Computed values

According to DFT (r2SCAN), Pb4CdS5 in I4 has a mean atomic volume of 25.5 Å³ per atom. Measurements on C5H4O3 (P21/c) find a volume of 9.97 Å³/atom (120 K, diffraction). At the r2SCAN+D3(BJ) level, C5H4O3 in P21/c shows a mean atomic volume of 9.6 Å³ per atom. According to vdW-DF3-opt2, tetragonal K2SeCl4I2 in I4/mmm, No. 139 has a mean atomic volume of 30.7 Å³ per atom. According to PET-OMat-S (machine-learned potential), rhombohedral InGaAl3Sb5 in R3m, No. 160 has a mean atomic volume of 31.4 Å³ per atom. At the DFT (r2SCAN) level, tetragonal HgMn6Te7 in I-4m2, No. 119 shows a mean atomic volume of 32.8 Å³ per atom. According to DFT (r2SCAN), tetragonal ZrAgZn6 in P4/mmm, No. 123 has a mean atomic volume of 15.6 Å³ per atom. According to EAM (force field), orthorhombic Cu7PtAu in Imm2, No. 44 has a mean atomic volume of 12.5 Å³ per atom. According to TM, tetragonal Ni5GeSi in P4/mmm, No. 123 has a mean atomic volume of 11.4 Å³ per atom. At the DFT (r2SCAN) level, CdCuZn2O4 in P2/m (at 4 GPa) shows a mean atomic volume of 10.5 Å³ per atom. At the rVV10 level, triclinic C6H14N4O4Te2 in P-1, No. 2 shows a mean atomic volume of 11.6 Å³ per atom. At the DFT-PBEsol level, orthorhombic La4PtSe3 in Cmmm, No. 65 (-1% [010] uniaxial strain) shows a mean atomic volume of 27.2 Å³ per atom. According to PET-MAD-S 1.6+D3(BJ) (machine-learned potential), triclinic C8H7ClO2Ru in P-1, No. 2 (under biaxial strain of +3% in the (001) plane) has a mean atomic volume of 11.9 Å³ per atom. At the optB88-vdW level, ZrTiMoPd in P4mm shows a mean atomic volume of 17.2 Å³ per atom. At the PET-MAD-S 1.6 (machine-learned potential) level, rhombohedral Ga4AlN2As3 in R3m, No. 160 (under biaxial strain of +1% in the (0001) plane) shows a mean atomic volume of 17.9 Å³ per atom. At the PET-MAD-S 1.6 (machine-learned potential) level, TiCu3Al8 in C222 shows a mean atomic volume of 15.6 Å³ per atom. As measured, Ba3Te2O9 (P63/mmc) has a volume of 15.19 Å³/atom (diffraction). At the hybrid DFT (HSE06) level, rhombohedral Ba3Te2O9 in R-3m, No. 166 shows a mean atomic volume of 14.4 Å³ per atom.